Simulation summary

trigonal Ba₃Zr₂TiO₉ (P3̄m1) | DFT-PBE (remark: doubtful) | harmonic average of the effective mass of holes over crystal directions: 1.264 mₑ
V₃Se₄, 2D form | DFT-PBEsol | net spin moment: 0.92 μB per atom
LaMgGe (I41md) | DFT-r2SCAN | volume: 25.9 A^3/atom
InAlN2 (Cm), +3.6% uniaxial strain along [010] | DFT-PBE | theoretical electronic band gap: 1.03 eV [experiment: Al0.5In0.5N (alloy, wurtzite, P63mc): optical gap = 2.56 eV (film, sputtered on sapphire, degenerate n-type 10^20-10^21 cm-3, Burstein-Moss shifted)]
HfN (P63/mmc), -3% biaxial strain in the (0001) plane | DFT-PBE | DOS near E_F (about ±0.2 eV): 0.287 states/eV per atom | strain energy: 41.89 meV/atom | average in-plane stress (tensile positive): -19.37 GPa
orthorhombic IrTe₂ (Pnnm) | HSEsol | theoretical electronic band gap: 0.00 eV [experiment: IrTe2 (C2/m): band gap = 0 eV (a metal, no gap)]
K2NaAlF6 (Fm-3m), -1% biaxial strain in the (111) plane | DFT-PBE | electron effective mass m*: 0.54 mₑ
orthorhombic InAl₂Sb₃ (Imm2) | DFT-r2SCAN | volume: 31.3 A^3/atom
trigonal Al₄Se₃S (P3m1) | DFT-HSE06 | theoretical minimum direct band gap: 3.133 eV
CuSbPCl (P3m1) | PBE+D3(BJ) | minimum optical phonon frequency ω_min at the Γ point (imaginary modes negative): 40.26 cm-1
Ba3Ti2SnO9 (Cmmm) | DFT-PBE | minimum optical phonon frequency ω_min at the Γ point (imaginary modes negative): -275.6 cm-1
hexagonal CdSe | PBE+D3(BJ) | electron effective mass m*: 0.06 mₑ [experiment: electron mass = 0.13 m_e (at Γ)]